Task: estimate the PBEsol result for Cr2In [I4/mmm].
Answer: calculated band gap 0.00 eV

Q: What does B1WC give for chalcopyrite AgAlS₂?
A: The calculated band gap is 3.04 eV.
Experiment gives it a band gap of 3.13 eV (single crystal, room-temperature gap).

Q: What does evGW@r²SCAN give for monoclinic ordered Mg₀.₂₅Cd₀.₅Zn₀.₂₅Se [Pm, #6]?
A: The calculated band gap is 2.55 eV.

Q: What does HSE06 give for WO3 [P-421m] (remark: doubtful: two programs disagree under PBEsol)?
A: The calculated band gap is 2.59 eV.
Experimentally, WO3 (phase not stated) has a band gap of 2.8 eV (orthorhombic).